Lattice constant c, by material and method

HCaOCl (P63mc). Calculations give 9.803 Å with r²SCAN. Experiment gives 9.9 Å (Cd(OH)Cl type (C27)).

CsMgH3 (R-3m). Calculations give 22.26 Å with HSE06 and 22.22 Å with r²SCAN. Experiment gives 22.382 Å (X-ray and neutron powder diffraction at ambient conditions).

Y3CuSiS7 (P63). Calculations give 5.702 Å with r²SCAN. In the lab it is 5.656 Å (hexagonal) and 5.68 Å (hexagonal).

VCo3 (P63/mmc). Calculations give 11.96 Å with revPBE+D3, 12.13 Å with PBE, 12.13 Å with r²SCAN, 12.75 Å with HSE06 and 11.85 Å with LDA. In the lab it is 12.27 Å (diffraction).

ThCr2Si2-type SrCo2P2 (I4/mmm). Calculations give 11.59 Å with PBE and 11.44 Å with PBEsol. Measurements give 11.612 Å (uncollapsed tetragonal ThCr2Si2-type, 300 K, single crystal XRD) and 11.61 Å (diffraction).

EuCuSeF (P4/nmm). Calculations give 8.636 Å with PBEsol. Measurements give 8.815 Å (diffraction).

O3-NaScO2 (R-3m). Calculations give 16.23 Å with PBEsol, 15.91 Å with LDA, 16.41 Å with PBE, 16.17 Å with r²SCAN and 16.28 Å with HSE06. Measurements give 16.27 Å (diffraction).

β-MoGe2 (I4/mmm). Calculations give 8.192 Å with r²SCAN, 8.285 Å with PBE and 8.19 Å with PBEsol. In the lab it is 8.195 Å (β, X-ray diffraction).

hexagonal InFeO3 (P63/mmc). Calculations give 12.23 Å with PBE. Experiment gives 12.191 Å (298 K, synchrotron X-ray powder diffraction) and 12.175 Å (296 K, diffraction).

LuCo4B (P6/mmm). Calculations give 6.754 Å with PBEsol and 6.81 Å with PBE. Measurements give 6.85 Å (CeCo4B type, 298 K).

LuRe2 (P63/mmc). Calculations give 8.702 Å with r²SCAN. Measurements give 8.717 Å (MgZn2 type (C14)).

CaPd2Ge2 (I4/mmm). Calculations give 10.17 Å with r²SCAN, 10.19 Å with PBE and 10.07 Å with PBEsol. In the lab it is 9.967 Å (ThCr2Si2-type tetragonal, 300 K, powder XRD).

Rh3InPbS2 (R-3m). Calculations give 13.81 Å with r²SCAN. Measurements give 13.69 Å (hexagonal).

La2Mn2O3Se2 (I4/mmm). Calculations give 19.16 Å with HSE06 and 19.15 Å with r²SCAN. In the lab it is 18.859 Å (powder, 295 K, X-ray Rietveld refinement).

NaZn4As3 (R-3m). Calculations give 32.54 Å with PBEsol and 32.95 Å with HSE06. In the lab it is 32.86 Å (200 K, diffraction).

hexagonal MnNiSi. Calculations give 5.045 Å with PBEsol. Measurements give 5.38 Å (hexagonal Ni2In type, 1273 K).